First-principles data

Sc4GaN5 [R-3m], neutral Sc vacancy (site 2 of 2), 40-atom cell; r²SCAN (remark: doubtful: the moment doesn't fit the electron count, so bands are partly filled on this k-mesh); net spin moment of the cell 1.156 μB; largest spin moment on one atom 0.216 μB
Be4Zn6Se3STe6 [Pm]; GGA-PBE (remark: doubtful: the cell and its end members may not have kept one structure); energy of mixing from Be2Zn3Se2Te3 and Be2Zn3S2Te3 in the Cm structure 5.154 meV/atom
gamma-TeO₂(010) slab, 5.1 Å film; GGA-PBE; mean distance to the nearest neighbour 1.870 Å; distance between the film's outermost nuclei 4.320 Å; shortest distance between two atoms 1.807 Å
hexagonal intermetallic Au₂BiSn [P6̄m2, No. 187]; AM05; volume 23.9 Å³/atom
orthorhombic intermetallic WMo(010) slab [Imma, No. 74], 6.7 Å film; r²SCAN; density of states within about 0.2 eV of the Fermi level 0.846 states/eV per atom
C38-type MnAlGe(100) slab, 7.7 Å film; DFT-LDA (remark: doubtful: it includes the strain energy of another functional's geometry); surface energy 1.88 J/m2
Ag3O4 [P21/c], neutral Ag vacancy (site 2 of 2), 28-atom cell; GGA-PBEsol; mean outward shift of the defect site's first shell of neighbours 0.211 Å; largest shift of a host atom 0.320 Å
cubic intermetallic SrCa₃Pb₁₂ [Im3̄m, No. 229]; GGA-PBEsol (remark: doubtful: it includes the strain energy of another functional's geometry); energy of formation -0.36 eV/atom
monoclinic barium nitride BaN₂ [C2/c, No. 15]; PET-MAD-S 1.6 (machine-learned potential); volume 18.2 Å³/atom; vs measured: volume = 18.39 Å³/atom (295 K, diffraction)
NbTi3Si4 [Pmmm], under +1% of biaxial strain in the (001) plane (on the ordered crystal's own axes); GGA-PBE; density of states within about 0.4 eV of the Fermi level 0.604 states/eV per atom
6H-ZnS [P63mc], Br substituting for S (site 3 of 3), 16.7% Br; revPBE (remark: doubtful); net spin moment of the cell 0.225 μB; largest spin moment on one atom 0.065 μB
hexagonal TiMoSe₂Te₂ [P6̄m2, No. 187], V_Ti[0], 24-atom cell; rev-vdW-DF2; mean outward shift of the defect site's first shell of neighbours 0.023 Å; largest shift of a host atom 0.039 Å
trigonal indium gallium selenide InGaSe₂ [P3̄m1, No. 164], atomically thin sheet, 3 layers; r²SCAN+D3(BJ) (remark: doubtful); ionization energy 5.83 eV
monoclinic indium gallium selenide In₃GaSe₄ [Cm, No. 8]; HSE06@PBE; calculated band gap 0.92 eV
monoclinic TaW₃GeSi₇ [Cm, No. 8], V_W[0] (site 1 of 3), 36-atom cell; GGA-PBE; mean outward shift of the defect site's first shell of neighbours -0.072 Å; largest shift of a host atom 0.117 Å
cubic cesium rubidium platinum chloride CsRbPtCl₆ [F4̄3m, No. 216]; GGA-PBEsol; mean electronic relative permittivity 3.290; long-wavelength refractive index (mean over directions) 1.814; birefringence (extraordinary less ordinary index) 0.000